First-principles data

1. S1 Se5 Sn2 Zr1 [No. 156]: DFT (PBEsol) electron band mass 0.43 m_e
2. C1 Hf1 Nb1 Si1 [No. 31]: DFT (PBEsol) theoretical density 8.776 g/cm3, average nearest-neighbour interatomic distance 2.292 Å, cell parameter a 3.090 Å, lattice constant b 6.983 Å, c-axis lattice parameter 5.463 Å, mean distance between the niobium site and the 6 closest atoms 2.447 Å
3. Mg2CrSO8 [Amm2]: DFT (r2SCAN) isotropic aggregate VS 3.993 km s⁻¹, Debye temperature from elastic wave velocities 582.7 K
4. ordered In0.25Ga0.75N [No. 115], +2.25% axial strain along [100] at fixed cross-section: MN15-L computed Eg 1.0 eV; vs expt.: In0.25Ga0.75N (alloy, wurtzite, P63mc): band gap 2.71 eV (film, spectroscopic ellipsometry)
5. Au1 Sn1 [No. 70]: DFT (r2SCAN) (remark: doubtful) smallest separation between any gold atom and another atom 2.821 Å
6. Au1 Ba3 Sr1 Zn1 [No. 25]: DFT (r2SCAN) theoretical density 5.035 g/cm3, average nearest-neighbour interatomic distance 3.394 Å, cell parameter a 5.578 Å, lattice constant b 5.685 Å, c-axis lattice parameter 7.924 Å, mean interatomic distance between strontium and its 4 nearest neighbouring atoms 3.423 Å
7. chalcopyrite CuGaTe2: PET-OMat-S (machine-learned potential) mean atomic volume 28 Å³/atom
8. B4N3As [P3m1], +1.2% biaxial strain in the (0001) plane: GFN1-xTB (tight binding) elastic strain energy 4.413 meV per atom, mean in-plane stress σ∥ (positive = tensile) 7.707 GPa